Simulation summary

formula, space group, system, functional, remark, result, measured
orthorhombic Ta-W-Nb compound Ta6W5Nb, #71, -1.5% biaxial (001) strain at constant perpendicular cell length, LDA, -, average DOS within approximately ±0.4 eV of the Fermi level 0.817 states/eV per atom, -
Hf2Ir2Zn, P4/mbm, -, MACE-MPA-0 (machine-learned potential), -, atomic volume 18 Å³ per atom, -
CaAl2, R-3m, -, r2SCAN, -, atomic volume 25 Å³ per atom, CaAl2 (Fd-3m): volume = 21.49 Å³/atom (diffraction)
Ni4In3Sn2Sb, P3m1, -, r2SCAN, -, average DOS within approximately ±0.2 eV of the Fermi level 0.372 states/eV per atom, -
orthorhombic Cs-K-Hg-Pb compound CsKHgPb, #40, -, TASK, -, electron effective mass 0.76 mₑ, -
Dy2Si2O7, C2/m, -, r2SCAN, -, ΔEf -3.5 eV/atom, -
Pb2Se3, R-3c, +1% biaxial strain in the (0001) plane, vdW-DF, -, average DOS within approximately ±0.2 eV of the Fermi level 0.886 states/eV per atom, -
tetragonal calcium hafnium selenide (Ca2HfSe4), #139, -, r2SCAN, -, ΔEf -1.7 eV/atom, -
trigonal barium zirconium palladium antimonide (BaZrPd2Sb2), #164, +3% isotropic strain within the (0001) plane, MACE-MPA-0 (machine-learned potential), -, atomic volume 26 Å³ per atom, -
rhombohedral cesium oxide (Cs2O), #166, keeping the Rb2O lattice, PBEsol, -, mean distance to the closest neighbouring atom 2.815 angstrom; avg. NN distance at the Cs site (3 neighbors) 2.815 angstrom, -
orthorhombic zirconium niobium tungsten nitride (ZrNb3WN5), #44, -, TM, -, average DOS within approximately ±0.2 eV of the Fermi level 0.317 states/eV per atom, -
rhombohedral magnesium titanium nitride (MgTiN2), #166, -, LDA, -, computed energy gap 0.3 eV, -
orthorhombic Nb-Pd compound NbPd2, #71, at 3 GPa, r2SCAN, -, a-axis length 2.815 angstrom; lattice constant b 3.912 angstrom; c lattice constant 8.371 angstrom; crystal density 11.02 g/cm^3; mean distance to the closest neighbouring atom 2.784 angstrom; shortest Nb–neighbor distance in the first coordination shell 2.784 angstrom, -
orthorhombic Ta-Mo-Rh compound TaMoRh8, #65, -1% isotropic strain within the (001) plane, PET-OMat-S (machine-learned potential), -, atomic volume 14 Å³ per atom, -
tetragonal Sc-Ag-In compound Sc3Ag2In, #123, -, PET-OMat-S (machine-learned potential), without LO-TO splitting, highest optical phonon frequency at Γ 195 cm^-1, -
Na2Bi2O2SSe, Cmm2, P4mm order, SevenNet-0 (machine-learned potential), -, atomic volume 20 Å³ per atom, -